Compound; Space group; Case; Method; V/N [Å^3/atom]; observed
tetragonal Ba2ZrHfO6; P4/mmm; started as Pmmm; MACE-MPA-0 (machine-learned potential); 15.1; -
Li2N3; C2/m; -; PBE+D3(BJ); 8.8; -
rhombohedral Ba4HgCdSn2; R-3m; -; DFT-LDA; 34.1; -
SiS2; P21/c; +0.5% biaxial strain in the (100) plane; revPBE+D3(BJ); 21.1; unstrained SiS2 (I-42d): volume = 21.34 Å³/atom (diffraction)
KCdCl3; Pm-3m; -; PET-OMAD-S (machine-learned potential); 27.4; -
rhombohedral Ca2SiCO6; R32; -1.2% biaxial strain in the (0001) plane; SevenNet-l3i5 (machine-learned potential); 13.4; -
rock-salt InSb; Fm-3m; -; DFT (PBEsol); 27.5; InSb (F-43m): volume = 34.12 Å³/atom (diffraction)
hexagonal Li2AuAgZn2; P-6m2; -; SevenNet-l3i5 (machine-learned potential); 16.2; -
orthorhombic Sr2ZrHfO6; Amm2; -; DFT (PBEsol); 14.0; -
LiOH; P4/nmm; +1.5% uniaxial strain along [100]; PBE+D3; 8.5; unstrained LiOH (P4/nmm): volume = 9.08 Å³/atom (diffraction)
trigonal SnBrI; P3m1; -; rev-vdW-DF2; 37.2; -
tetragonal ZnCdPbO3; P4mm; at 3 GPa; r²SCAN+rVV10; 14.7; -
zinc-blende HgS; -; -; BLYP+D3(BJ); 25.8; volume = 25.05 Å³/atom (diffraction)
HgZnS2; P63mc; -; PET-MAD-S 1.6 (machine-learned potential); 22.6; -
monoclinic CsNaH2O2; Pm; -; SevenNet-l3i5+D3(BJ) (machine-learned potential); 18.0; -
VCl2I2; Cmmm; -; rev-vdW-DF2; 28.2; -